Simulation summary

- TlLaS₂ in R3m: PET-OMAD-S (machine-learned potential) formation energy -1.39 eV atom⁻¹
- GaInP₂O₈ in C2: GGA-PBEsol Debye temperature from elastic wave velocities 283.4 K
- Ge₂MnSe₄ in R3̄m, at 3 GPa: rVV10 cell volume per atom 21.7 Å³/atom
- SrHfP2 in R-3m: r²SCAN c-axis resistivity–mean free path product 108.3 10⁻¹⁶ Ω m²
- Ti2TaMo3 in P3m1: GGA-PBEsol (remark: without LO-TO splitting) top zone-centre optical mode 294 cm^-1
- Ge3SiC4 in Pm: PET-OMAD-S (machine-learned potential) (remark: without LO-TO splitting) top zone-centre optical mode 1105 cm^-1
- KAgHfF6 in P312: GGA-PBEsol compression modulus 22 GPa
- InGa5P4As2 in P3m1: HSE conduction-band effective mass 0.10 m_0
- PtV₂ in Fmmm: LDA theoretical E_gap 0.00 eV
- TiZnAg₂S₂Te₂ in Fmm2: GGA-PBEsol formation energy -0.44 eV atom⁻¹
- Al₈NP₇ in P4̄m2, at 3 GPa: PET-MAD-S 1.6 (machine-learned potential) cell volume per atom 18.4 Å³/atom
- AgGaGeSe4 in I-4: vdW-DF-C09 theoretical E_gap 0.89 eV; vs expt.: Ag0.5Ga0.5Ge0.5Se2 (alloy, I-42d): band gap 1.85 eV (optical absorption)
- PbMn₃ in P6₃/mmc: GGA-PBEsol (remark: doubtful) ⟨d_NN⟩ 2.475 Å
- BSi₂As in I4̄2d, -0.75% biaxial strain in the (001) plane: HSE theoretical E_gap 0.61 eV
- NbTaHfC₃ in Imm2, -1.5% uniaxial strain along [100], other dimensions held: BEEF-vdW electronic density of states near the Fermi level (within about 0.2 eV) 0.299 states/eV per atom
- AlAuTe₂ in I4̄2d, on the lattice of AuGaTe2: MACE-MPA-0 (machine-learned potential) softest optical mode frequency at q = 0 (negative if unstable) 18.32 cm^-1
- Sn₂ZnZr in P4/mmm, at 1.5 GPa: LDA (VWN) electronic density of states near the Fermi level (within about 0.2 eV) 0.557 states/eV per atom, Fermi velocity averaged over the Fermi surface 6.643 10⁵ m/s
- Ba4As5P7 in P1: LDA (remark: doubtful: it includes the strain energy of another functional's geometry) formation energy -0.64 eV atom⁻¹
- Pd₃Co in P4/mmm, +1% biaxial strain in the (001) plane: r²SCAN electronic density of states near the Fermi level (within about 0.2 eV) 0.942 states/eV per atom, Fermi velocity averaged over the Fermi surface 3.835 10⁵ m/s, spin polarization ratio near the Fermi energy -62.84 %, largest atomic spin magnetic moment 2.247 μB, average in-plane stress (tensile positive) 1.944 GPa; vs expt.: unstrained Pd3Co (phase not stated): ordered moment 1.92 μB (for Co, neutron diffraction)
- Ag₈SF₆ in R3̄, +0.5% biaxial strain in the (10-10) plane: GGA-PBEsol softest optical mode frequency at q = 0 (negative if unstable) 29.48 cm^-1
- AuAg₃Y₂Mg₂ in I4mm: GGA-PBEsol electronic density of states near the Fermi level (within about 0.4 eV) 0.587 states/eV per atom, max. Γ phonon freq. (computed cell) 224.9 cm^-1, excess enthalpy over a mechanical mixture of P4/mmm MgYAu₂ and P4/mmm MgYAg₂ -6.115 meV per atom
- PtTiO₄ in I4₁md: HSE theoretical smallest direct gap 2.374 eV
- Kr in P63/mmc, at 3 GPa: HSE06+D3 softest optical mode frequency at q = 0 (negative if unstable) 40.02 cm^-1
- AgZn₃Ca₈ in P422: GGA-PBEsol formation energy -0.16 eV atom⁻¹